According to DFT-PBEsol, C54-Si₂Ti (uniaxial [010] strain of +1.5%, laterally clamped) has a mean distance to the nearest neighbour of 2.525 Å, a shortest distance from Ti to its first shell of neighbours of 2.538 Å and a longest distance from Ti to its first shell of neighbours of 2.792 Å.
Measurements on Li2O (Fm-3m) at ambient pressure find an optical gap of 6.6 eV (optical absorption). At the SCAN level, Li2O (Fm-3m) (at 2 GPa) shows a calculated band gap of 5.7 eV.
At the DFT-r2SCAN level, In2AlNAs2 (I-4m2) shows a density of 5.341 g/cm³, a mean distance to the nearest neighbour of 2.345 Å, a lattice constant a of 3.962 Å, a lattice constant c of 16.65 Å and a mean distance from the N site to its 4 nearest neighbours of 2.259 Å.
According to DFT-PBEsol, zincblende MgTe has a shear modulus (Hill average) of 11.66 GPa, a Young's modulus (Hill average) of 31.62 GPa, an elastic constant C11 of 45.85 GPa, an elastic constant C12 of 31.80 GPa, an elastic constant C44 of 16.38 GPa and a highest zone-centre vibration of the computed cell of 281.4 cm⁻¹.
According to DFT-PBE, zinc-blende BP (F-43m, No. 216) has a hole mass (harmonic mean over directions) of 0.281 m_e.
Experimentally, LuO4V (I41/amd) has a bulk modulus of 147 GPa (powder, high-pressure X-ray diffraction in methanol-ethanol). At the DFT-PBEsol level, zircon-type LuO₄V (I4₁/amd, No. 141) (pressurized to 9 GPa) shows a bulk modulus of 190 GPa.
In the lab, O2Sn (P42/mnm) shows an electron mass of 0.24 m_e (rutile). According to mBJ, rutile O₂Sn has a mean electron effective mass of 0.29 electron masses.
According to DFT-PBE, SiSn (R-3m, No. 166) has a density of states within about 0.2 eV of the Fermi level of 0.224 states/eV per atom and a mean Fermi velocity of 4.297 10⁵ m/s.
At the TPSS level, AlAu₂Hf (Fm-3m, No. 225) (remark: doubtful: it includes the strain energy of another functional's geometry) shows a formation energy of -0.5 eV per atom.
According to DFT-r2SCAN, Si₄VW (Cmmm, No. 65) (remark: without LO-TO splitting) has a highest zone-center phonon frequency of 440 cm⁻¹.
Experimentally, unstrained LaRhSi3 (tI10 (BaNiSn3 type), I4mm) has a band gap of 0 eV (a metal, no gap). At the DFT-PBEsol level, LaRhSi₃ (I4mm, No. 107) (keeping the LaRhGe₃ lattice) shows a calculated band gap of 0.0 eV.
In the lab, BeO (P63mc) shows a band gap of 10.6 eV. At the DFT-r2SCAN level, wurtzite BeO shows a calculated smallest direct gap of 8.400 eV.